DFT results

With HSE06@PBE, we obtain for Al5InN6 (space group P3m1) ((0001) biaxial strain, ε_∥ = -2.4%, ε_⊥ = 0) a calculated bandgap energy of 2.68 eV. With GGA-PBEsol, we obtain for GeSb2Se4 (space group R-3m) (under biaxial strain of -1.5% in the (0001) plane) a calculated bandgap energy of 0.00 eV. With DFT-LDA, we obtain for Mo4SSe5Te2 (space group Pm) (-2.25% [010] uniaxial strain, lateral dimensions fixed) a calculated bandgap energy of 0.42 eV. Calculations on FeWB (space group Fmmm) with r²SCAN yield a calculated bandgap energy of 0.00 eV. With GGA-PBEsol, we obtain for TiFe2PbO6 (space group R3) (remark: doubtful) a calculated bandgap energy of 0.69 eV. Calculations on Ca3GeO (space group Pm-3m) (fixed Ca3PbO cell) with r²SCAN yield a calculated bandgap energy of 0.35 eV. In experiments on Ca3GeO (Imma), the optical gap is 0.8 eV (from a Tauc plot for a direct gap, at room temperature, by diffuse reflectance, on a pressed powder). Calculations on LiGeTaO5 (space group C2/c) (+2.4% uniaxial strain along [010], other dimensions held) with HSE06@PBE yield a calculated bandgap energy of 5.73 eV. Calculations on yttrium niobate (space group P2/c) (under biaxial strain of +1.5% in the (010) plane) with HSE06@PBE yield a calculated bandgap energy of 5.34 eV. Experiment gives unstrained YNbO4 (C2/c) a band gap of 4.4 eV (transmittance).